DFT results

Crystal	Space group	System	experiment	Theory	Mean atomic volume [A^3/atom]
CrVO4-type TiPO4	-	-	volume 11.09 Å³/atom (diffraction)	r²SCAN	11
Si2As2Te	#36	-	-	r²SCAN	25
CaGdB8	#65	-	-	r²SCAN	10
TlBa4Cu3O8	I4/mmm	-	-	r²SCAN	17
LiBe3AlO5	P63mc	-	-	r²SCAN	7
Mg2NiF6	P-31m	-	-	r2SCAN+U	11
AgHgInI6	#5	-	-	PBE	87
SrCr2O7	Cmme	no spin	SrCr2O7 (P42/nmc): volume 14.85 Å³/atom (diffraction)	r²SCAN	16